DFT results

Calculations on a slab cut parallel to the (110) plane of Ta2S3 (thickness ≈ 11 Å, Nb substituted for the outermost Ta) with DFT (r2SCAN) yield an ionisation energy of 3.31 eV.
With HISS, we obtain for the (101) surface of In2Ba3O4S2 [I4/mmm, tetragonal] (4.2 Å thick film) an ionisation energy of 5.79 eV.
Calculations on a sheet of Mo5Se9Te [Cm] (1 layer) with HSE06+D3(BJ) (remark: doubtful) yield an ionisation energy of 5.77 eV.
With hybrid DFT (HSE06), we obtain for the (001) surface of SnLi2F6 [P42/mnm, tetragonal] (18.4 Å thick film) an ionisation energy of 10.36 eV.
Calculations on a free-standing 2D crystal of BSe [Fmm2, orthorhombic] (3 ML) with HSE06+D3 yield an ionisation energy of 5.87 eV.
Calculations on the (110) surface of ordered Cd0.5Zn0.5S [Pmc21, orthorhombic] (3.4 Å thick film) with DFT (LDA) yield an ionisation energy of 6.19 eV.
Calculations on a free-standing 2D crystal of SnMgSi2O6 with revTPSS (remark: doubtful) yield an ionisation energy of 4.54 eV.
Calculations on the (11-20) surface of ordered In0.5Ga0.5P0.75As0.25 [P3m1, trigonal] (10.1 Å thick film) with mBEEF yield an ionisation energy of 5.51 eV.
With DFT (r2SCAN), we obtain for the (100) surface of CaHOF [Pmn21, orthorhombic] (8.8 Å thick film) an ionisation energy of 5.67 eV.
With vdW-DF2, we obtain for the (100) surface of IrCuS2 [P2/m, monoclinic] (17.7 Å thick film) an ionisation energy of 3.95 eV.
With HISS, we obtain for the (100) surface of LaMgNO [Pca21, orthorhombic] (14.2 Å thick film) an ionisation energy of 4.19 eV.
Calculations on a sheet of Mg2SeI2 [P-3m1] (2 layers) with rVV10 yield an ionisation energy of 6.22 eV.
With hybrid DFT (HSE06), we obtain for the (11-20) surface of ordered In0.2Al0.8As0.2Sb0.8 [R3m, rhombohedral] (4.3 Å thick film) an ionisation energy of 5.60 eV.
Calculations on the (100) surface of Mg2C3 [C2/m, monoclinic] (18.6 Å thick film) with r²SCAN+D3(BJ) yield an ionisation energy of 4.09 eV.
Calculations on the (001) surface of NaCuZrTe3 [Pnma] (16.3 Å film) with HISS yield an ionisation energy of 5.25 eV.
With r²SCAN+D3(BJ)-ATM, we obtain for the point defect v_F^{×} (site 2 of 3) in a sheet of V2MgO2F8 (supercell size: 26 atoms) (remark: doubtful) an ionisation energy of 6.68 eV.
With r²SCAN+D3(BJ), we obtain for the (100) surface of AlNaSi [P4/nmm, tetragonal] (8.2 Å thick film) an ionisation energy of 3.42 eV.
Calculations on the (001) surface of monoclinic SnCsCl3 (23.0 Å thick film) with DFT (LDA) yield an ionisation energy of 6.13 eV. In the lab, SnCsCl3 (Pm-3m) shows an ionisation energy of 6.44 eV (film, UPS aligned with DFT DOS).
Calculations on the (010) surface of Rb2HOBr [P21/m, monoclinic] (8.8 Å thick film) with HISS yield an ionisation energy of 6.45 eV.
With DFT (r2SCAN), we obtain for the (110) surface of AuCaSrN [Cmcm, orthorhombic] (10.8 Å thick film) an ionisation energy of 2.51 eV.
Calculations on the (10-10) surface of CoAgRb2Cl6 [P-3m1, trigonal] (17.8 Å thick film) with DFT (r2SCAN) yield an ionisation energy of 5.16 eV.
Calculations on a free-standing 2D crystal of ordered GaTe0.375Se0.625 with DFT-PBEsol (remark: doubtful) yield an ionisation energy of 5.46 eV.
Calculations on the (11-20) surface of MnHgTe2 [R-3m] (3.8 Å film) with DFT-PBEsol yield an ionisation energy of 4.85 eV.
With BLYP, we obtain for the (100) surface of YBa2O3F [P4/nmm, tetragonal] (8.7 Å thick film) an ionisation energy of 3.11 eV.
Calculations on a free-standing 2D crystal of N2S3Cl2 with DFT (LDA) (remark: doubtful) yield an ionisation energy of 6.38 eV.
With DFT-PBEsol, we obtain for the (11-20) surface of Rb2MgFeH6 [P-3m1] (9.0 Å film) an ionisation energy of 2.51 eV.
With r²SCAN+SOC, we obtain for the (001) surface of CaCs2F4 [I4/mmm, tetragonal] (22.1 Å thick film) an ionisation energy of 6.30 eV.
Calculations on the (11-20) surface of ordered In0.6Ga0.4As0.8Sb0.2 [R3m, rhombohedral] (4.2 Å thick film) with MS0 yield an ionisation energy of 5.23 eV.
Calculations on the (100) surface of Mg2AgGaS4 [I-42m] (8.5 Å film) with DFT-PBEsol yield an ionisation energy of 6.26 eV.
With DFT (LDA), we obtain for a slab cut parallel to the (001) plane of ZrTl2Br6 (thickness t ≈ 12 Å (ordered-cell indices), Cl substitution at the outermost Br sites) an ionisation energy of 6.56 eV.
Calculations on the (100) surface of RbBa2TaO5 [Immm] (4.0 Å film) with DFT-PBEsol yield an ionisation energy of 3.69 eV.
Calculations on the (100) surface of HgZn2Te3 [I-4m2] (6.6 Å film) with HSE12 yield an ionisation energy of 5.66 eV.